When an ultrathin sheet of CdCl₂ is calculated with DFT (PBE), the computed smallest direct gap is 4.106 eV. When ZnCdO2 (Cm) (-2% biaxial strain in the (010) plane) is calculated with DFT (PBEsol) (remark: doubtful: the gap is so narrow that the bands may be crossed or inverted), the computed smallest direct gap is 0.061 eV. When Sn2S3Se (P3m1) (+1.5% biaxial strain in the (11-20) plane) is calculated with DFT-LDA, the computed smallest direct gap is 0.896 eV. When monoclinic Zn₂CdO₃ (Cm) (+2% [010] uniaxial strain) is calculated with HSE06@PBE, the computed smallest direct gap is 1.750 eV. When wurtzite AlN is calculated with mBJ, the computed smallest direct gap is 5.511 eV. In experiments on it, the band gap is 6.2 eV (2H, direct). We ran HSE06 hybrid DFT on an ultrathin sheet of ordered Ge₀.₂₅Sn₀.₇₅O and found that its computed smallest direct gap is 3.603 eV. When tetragonal ZnNaAs (P4/nmm) (lattice parameters set to NaZnSb values) is calculated with HSEsol, the computed smallest direct gap is 0.678 eV. We ran PBE0@PBE on 4H-SiC (at 12 GPa) and found that its computed smallest direct gap is 5.089 eV. Measurements on SiC (cubic, F-43m) at ambient pressure find a smallest direct gap of 6.0 eV (300 K). We ran AM05+SOC on PbZnSSe (P3m1) (on the lattice of PbCdSSe) (remark: doubtful: the gap is so narrow that the bands may be crossed or inverted) and found that its computed smallest direct gap is 0.165 eV. When trigonal ordered Hg₀.₅Mg₀.₅S₀.₇₅Se₀.₂₅ (P3m1) is calculated with GW (G₀W₀@PBE), the computed smallest direct gap is 1.063 eV. We ran GW (G₀W₀@PBE) on monoclinic ordered Al₀.₂₅In₀.₅Ga₀.₂₅N (Cm) and found that its computed smallest direct gap is 1.353 eV. When tetragonal TiBaO₃ (P4mm) (+1% biaxial strain parallel to (100), zero out-of-plane strain) is calculated with PBE0, the computed smallest direct gap is 4.542 eV. As measured, unstrained TiBaO3 (P4mm) has a smallest direct gap of 3.05 eV (298 K, optical absorption). When monoclinic AlGaInAs₃ (Cm) (-1% [001] uniaxial strain) is calculated with HSE06@PBE, the computed smallest direct gap is 1.329 eV. When orthorhombic PbTiBa₂O₆ (Amm2) (+1.5% equibiaxial strain in (001)) is calculated with PW91, the computed smallest direct gap is 0.947 eV. When rhombohedral Ga₆InSb₇ (R3m) (under uniaxial strain of +2% in the [112̄0] direction, other dimensions fixed) is calculated with r2SCAN meta-GGA (remark: doubtful: the gap is so narrow that the bands may be crossed or inverted), the computed smallest direct gap is 0.054 eV. We ran GW (G₀W₀@PBE) on cubic ZrO₂ and found that its computed smallest direct gap is 5.042 eV. As measured, ZrO2 (monoclinic, P21/c) has a smallest direct gap of 5.3 eV (electron energy loss spectroscopy). We ran DFT (PBE) on Mg2In2O5 (P63/mmc) (-1% biaxial strain in the (11-20) plane) and found that its computed smallest direct gap is 1.615 eV. When Si2CO6 (C2) (-2.4% uniaxial strain along [010]) is calculated with DFT-LDA, the computed smallest direct gap is 6.540 eV. When monoclinic ordered Sn₀.₅Ge₀.₅O₂ (Cc) (lattice parameters set to SnSiO₄ values) is calculated with PW91, the computed smallest direct gap is 2.948 eV. We ran DFT (PBEsol) on Rh2O3(II)-type Al₂O₃ and found that its computed smallest direct gap is 5.500 eV. In the lab, Al2O3 (sapphire, R-3c) shows a band gap of 9.0 eV (300 K). When rhombohedral ScCl₃ (R3̄) is calculated with HSEsol, the computed smallest direct gap is 5.231 eV. When triclinic SnO₂ (P1) is calculated with PW91, the computed smallest direct gap is 2.303 eV. Experiment gives SnO2 (P42/mnm) a band gap of 3.6 eV (bulk). When orthorhombic SiO₂ (Imma) is calculated with DFT-LDA, the computed smallest direct gap is 6.321 eV. In experiments on SiO2 (P42/mnm), the optical gap is 8.75 eV (single crystal, 290 K, optical absorption threshold). We ran rev-vdW-DF2 on monoclinic PdSe₂O₅ (C2/c) (-1% equibiaxial strain in (010)) and found that its computed smallest direct gap is 0.776 eV.